Simulation summary

hexagonal boron nitride; GLLB-SC; calculated E$_g$ 6.3 eV; vs observed: band gap 5.9 eV (hexagonal)
fcc nickel; EAM (force field); mean atomic volume 11 Å³/atom; vs observed: volume 10.94 Å³/atom (diffraction)
Al$_2$PSb (R3m), +1.6% (0001) biaxial strain, out-of-plane dimension fixed; PBE (remark: without LO-TO splitting); highest Γ-point phonon frequency 395 cm-1
BaZrNi$_{10}$ (P6/mmm), ε$_{biax}$ = -2% in the (0001) plane; CHGNet 0.3.0 (machine-learned potential); mean atomic volume 14 Å³/atom
TiHf2NbSi4 (Pmmm); PBE (remark: doubtful: it includes the strain energy of another functional's geometry); ΔE$_f$ -0.4 eV/atom
InFe$_2$GaO$_6$ (P-3m1), ferromagnetically ordered; PBEsol; a 3.210 Å; unit cell dimension c 11.76 Å; calculated density 6.208 g/cc; average nearest-neighbor distance 1.935 Å
Mn$_2$AuAl (Pmmm); LDA; magnetic moment per atom 1.4 μ_B/atom
InGaAlN$_3$ (Cm), ε$_{biax}$ = -1% in the (001) plane; PBEsol; energy relative to the unstrained structure 2.459 meV per atom; mean in-plane stress (negative in compression) -3.106 GPa
Ca$_2$TiVO$_6$ (P4/mmm); PET-OMat-S (machine-learned potential); mean atomic volume 12 Å³/atom
ScCo3P2 (P6/mmm); PET-OMat-S (machine-learned potential); VRH shear modulus G 87.52 GPa; VRH Young's modulus 225.9 GPa; second-order elastic constant C$_{11}$ 281.6 GPa; second-order elastic constant C$_{12}$ 96.83 GPa; second-order elastic constant C$_{13}$ 126.7 GPa; second-order elastic constant C$_{33}$ 380.4 GPa
NaAg2 (Fd-3m), at 2.5 GPa; PBE; ν$_{VRH}$ 0.303; polycrystalline longitudinal elastic wave velocity v$_l$ 3.866 km/s; polycrystalline shear wave velocity 2.055 km/s; Debye temperature (elastic) 249.8 K; vs observed: NaAg2 (Fd-3m) at ambient pressure: Debye temperature 233 K (polycrystal, calorimetric, low-temperature heat capacity)
GaBi (Pm-3m); r2SCAN; calculated E$_g$ 0.0 eV
PdAu$_4$ (C2/m), +3% (010) biaxial strain, out-of-plane dimension fixed; PBEsol; average nearest-neighbor distance 2.876 Å; minimum first-shell distance around Pd 2.874 Å; longest Pd bond length in the first coordination shell 2.956 Å
Ga4SbAs3 (P-43m); PET-OMat-S (machine-learned potential); mean atomic volume 25 Å³/atom
K$_2$Co$_3$TiF$_{12}$ (R-3m); PBE+U; mean atomic volume 16 Å³/atom
Ge$_5$Si (P-3m1); LDA; lowest zone-centre optic mode frequency (negative when imaginary) 40.01 cm-1
cesium chloride (Pm-3m); PBE; ε$_∞$ (isotropic average) 2.751; vs observed: electronic permittivity 2.6 (CsCl type, infrared reflectivity oscillator fit)
Sn$_2$GeSiS$_8$ (Pmmm); PBE; ΔE$_f$ -0.1 eV/atom
γ-dicalcium silicate (Pnma), ε$_{biax}$ = -1% in the (100) plane; PBEsol; calculated minimum direct energy gap 4.389 eV
Hf3S2Se3Te (P3m1), +2.4% biaxial strain in the (0001) plane; PBE+SOC; DOS within ~0.2 eV of E$_F$ 0.114 states/eV per atom
Rb$_2$PdC$_2$ (P-3m1), ε$_{biax}$ = +1.5% in the (0001) plane; PET-MAD-S 1.6+D3(BJ) (machine-learned potential); mean atomic volume 26 Å³/atom; vs observed: unstrained Rb2PdC2 (P-3m1): volume 26.30 Å³/atom (diffraction)
W$_5$Ge$_3$Si$_7$ (Fmm2), uniaxial [100] strain of +2%; PET-MAD-S 1.6 (machine-learned potential); mean atomic volume 14 Å³/atom
ErNi4Ag (F-43m); PBEsol (remark: doubtful: the run may have ended in a false, metastable or unconverged electronic or spin state); ΔE$_f$ -0.2 eV/atom
Hg$_3$ZnSe$_4$ (P3m1); PET-OMAD-S (machine-learned potential); ΔE$_f$ -0.3 eV/atom